We ran HSE06 on BaLa2PdO5 in P4/mbm and found that its theoretical minimum direct band gap is 4.357 eV and its median optical transition energy is 9.153 eV.
When AlBiS in Pnma is calculated with r²SCAN, the V/N is 27 Å³/atom.
When Cr3Te2Se2 in C2/m is calculated with r2SCAN+rVV10, the V/N is 22 Å³/atom.
When SiCl2F3I in Cmce (under an applied pressure of 0.5 GPa) is calculated with r2SCAN+D3(BJ), the hole effective mass (harmonic mean over directions) is 1.303 mₑ.
We ran PET-OMat-S (machine-learned potential) on MoRu2 in C2/m (+3% strain applied along the [100] axis) and found that its V/N is 15 Å³/atom.
When MgTlO6Br in P312 is calculated with r²SCAN, the B_0 is 128 GPa.
We ran HSE06 on SiP in Pnnm (at 8 GPa) and found that its V/N is 16 Å³/atom. Measurements on SiP (Cmc21) at ambient pressure find a volume of 20.64 Å³/atom (293 K, diffraction).
When MnFeCoPd in I-4m2 is calculated with SevenNet-l3i5 (machine-learned potential) (remark: not the ground state), the V/N is 12 Å³/atom.
When Cr2NiSn3 in Cmmm is calculated with HSE06 (remark: doubtful), the formation enthalpy is 0.0 eV atom⁻¹.
We ran PBEsol+D3(BJ) on Mg2Ge3 in Pnnm and found that its theoretical VBM–CBM gap is 0.0 eV.
We ran r²SCAN on SrMgGa4 in P6/mmm and found that its V/N is 21 Å³/atom.
When BaSrSbI in R3m is calculated with HSE06, the B_0 is 22 GPa.
We ran DD-RSH-CAM on CuBS2 in P21 (-0.75% strain applied along the [001] axis) and found that its theoretical minimum direct band gap is 2.514 eV. In the lab, CuBS2 (I-42d) shows an optical gap of 3.61 eV (at an unstated temperature, by diffuse reflectance, on a powder).
When Zn2InPN4 in I-4 is calculated with MACE-MPA-0 (machine-learned potential), the V/N is 12 Å³/atom.
We ran SevenNet-l3i5 (machine-learned potential) on Cu2ZrO3 in P21/m (remark: doubtful: it includes the strain energy of another functional's geometry) and found that its formation enthalpy is -1.7 eV atom⁻¹.
We ran PBEsol on SrPO3 in I4/mmm (remark: doubtful) and found that its hole effective mass (harmonic mean over directions) is 0.724 mₑ.
We ran revTPSS on Ca2CoPtN in P4/mmm (remark: doubtful: it includes the strain energy of another functional's geometry) and found that its formation enthalpy is -0.6 eV atom⁻¹.
When LuScH2Br4 in P-6m2 is calculated with HSE06+D3, the V/N is 21 Å³/atom.
When ZnBi2 in P-3m1 is calculated with OFR2 (remark: doubtful: the cells may differ in a second way, such as a distortion that only some of them made, so their differences needn't come from the stated change), the average DOS within approximately ±0.2 eV of the Fermi level is 0.482 states/eV per atom.
When Al2PSb in I-42d (uniaxial strain ∥ [100]: -2.4%, transverse dimensions constant) is calculated with MS1, the hole effective mass (harmonic mean over directions) is 0.339 mₑ.
We ran r²SCAN on Ti2TaV3C4 in P-3m1 and found that its formation enthalpy is -0.6 eV atom⁻¹.
We ran r²SCAN on YScCu2O4 in P-3m1 ((0001) plane strained biaxially by -3.6%, remaining dimensions unchanged) and found that its E(ε) − E(0) is 34.29 meV/atom and its mean in-plane stress (negative in compression) is -11.20 GPa.
We ran MACE-MPA-0 (machine-learned potential) on TiMn2Mg in P4/mmm and found that its B_0 is 86 GPa.
We ran r²SCAN on BaTa2Se2S4 in Cm (under an applied pressure of 1 GPa) and found that its effective mass of electrons is 1.14 mₑ.
We ran PBEsol+DMFT on TiS2 in P63/mmc and found that its largest local d moment surviving at long times in the paramagnet is 0.000 μB, its largest instantaneous d-shell moment m_inst is 1.454 μB and its quasiparticle mass renormalization is 1.057.
When V3Pb in Cmcm is calculated with HSE06, the minimum optical phonon frequency ω_min at the Γ point (imaginary modes negative) is 72.13 cm⁻¹.
We ran SOGGA on Y7Ni2TeSe in Imm2 (+1% strain applied along the [001] axis) (remark: doubtful: the average over energy may be far from the value at the Fermi level itself, and can even change the other way) and found that its average DOS within approximately ±0.4 eV of the Fermi level is 0.929 states/eV per atom.
We ran GAM on Zr5Se4 in I4/m (-1% strain applied along the [110] axis) and found that its average DOS within approximately ±0.2 eV of the Fermi level is 0.638 states/eV per atom.
We ran vdW-DF2 on Cd3SeTe2 in C2/c (remark: doubtful: it includes the strain energy of another functional's geometry) and found that its formation enthalpy is -0.3 eV atom⁻¹.
When Mg2Pb3S3Se2 in R-3m is calculated with WC, the V/N is 24 Å³/atom.
When C4H6N2S2Sn in Pmmn (under an applied pressure of 3 GPa) is calculated with rVV10, the V/N is 12 Å³/atom. In the lab, C4H6N2S2Sn (Pmmn) at ambient pressure shows a volume of 13.92 Å³/atom (174 K, diffraction).
When SiSeS in P-4m2 is calculated with r2SCAN+D3(BJ), the elastic tensor component C33 is 29.13 GPa, the elastic tensor component C44 is 11.35 GPa and the Poisson's ratio ν_H in the Hill approximation is 0.258.